Calculated properties

1. InGaNSb (Pmm2): PBEsol volume 20.6 Å³ per atom
2. SrHF (F-43m): PBEsol volume 16.0 Å³ per atom
3. matlockite-type BaFCl (P4/nmm), at 4.5 GPa: r²SCAN+D4 volume 21.4 Å³ per atom; vs experiment: BaFCl (P4/nmm) at ambient pressure: volume 23.56 Å³/atom (diffraction)
4. CuCdO₂ (P3m1): PBEsol volume 13.5 Å³ per atom
5. PbSi₅C₄Ge₂ (R3): r2SCAN volume 14.7 Å³ per atom
6. Sn₃S₂Se (P-3m1): LDA volume 23.9 Å³ per atom
7. rock-salt CsCl: PBEsol volume 41.1 Å³ per atom; vs experiment: volume 43.24 Å³/atom (diffraction)
8. Cu₂O (Pn-3m), at 3 GPa: PBEsol volume 12.4 Å³ per atom; vs experiment: Cu2O (Pn-3m) at ambient pressure: volume 12.97 Å³/atom (diffraction)
9. TaWMo2Se8 (P-6m2), -0.5% biaxial strain in the (11-20) plane: PBE+D3(BJ) volume 20.0 Å³ per atom
10. SrAl4O7 (C2/c), -1.2% uniaxial strain along [100]: CHGNet 0.3.0 (machine-learned potential) volume 13.4 Å³ per atom; vs experiment: unstrained SrAl4O7 (C2/c): volume 13.03 Å³/atom (diffraction)
11. AlTiBi₂O₆ (P4/mmm): vdW-DF-cx volume 11.5 Å³ per atom
12. Sn₄CdZnO₆ (Cm): PBEsol volume 17.4 Å³ per atom